Na2CuP (Cmcm) was studied in HSE06 hybrid DFT, where its theoretical band-gap energy equals 1.33 eV.

TlTaS3 (Pnma, No. 62) was studied in DFT (PBE), where its theoretical band-gap energy equals 0.63 eV. When it is measured, the optical gap is 0.78 eV (at an unstated temperature).